Simulation summary

Within MACE-MPA-0 (machine-learned potential), ε-Ti₂N is found to have a volume of 12.3 Å³ per atom. Experiment gives Ti2N (P42/mnm) a volume of 12.37 Å³/atom (diffraction).
Ge₂SiC [#115] was studied in PBEsol, where its volume equals 16.3 Å³ per atom.
Within PBE, Al2AsP [P-4m2] is found to have a volume of 22.2 Å³ per atom.
BeO [F-43m] was studied in Tersoff (force field), where its volume equals 7.4 Å³ per atom. In experiments on BeO (P63mc), the volume is 6.90 Å³/atom (diffraction).
TiP [P63/mmc] was studied in PET-MAD-S 1.6 (machine-learned potential) (remark: doubtful: it relaxed to a cell whose proportions differ from the given one's by over 8%), where its volume equals 15.4 Å³ per atom.
Mg3BPb [Pm-3m] was studied in PBEsol, where its volume equals 19.9 Å³ per atom.
Within revPBE, KYS₂ [#166] (at 2 gigapascals) is found to have a volume of 25.8 Å³ per atom. Experimentally, KYS2 (R-3m) at ambient pressure has a volume of 25.54 Å³/atom (293 K, diffraction).
Within PBE, LuBi₂O₄Cl [#123] is found to have a volume of 17.3 Å³ per atom. Measurements on LuBi2O4Cl (P4/mmm) find a volume of 16.18 Å³/atom (diffraction).
Within r2SCAN, Nb2CSn MAX phase [P63/mmc] is found to have a volume of 15.9 Å³ per atom.
Within PBEsol, CaTl [#166] is found to have a volume of 27.8 Å³ per atom. When CaTl (Pm-3m) is measured, the volume is 28.47 Å³/atom (diffraction).
Within PBEsol, tetra-auricupride (AuCu) (at 3 gigapascals) is found to have a volume of 14.0 Å³ per atom. In experiments on AuCu (P4/mmm) at ambient pressure, the volume is 14.39 Å³/atom (diffraction).
Within PBEsol, GaBPSb [#156] is found to have a volume of 19.0 Å³ per atom.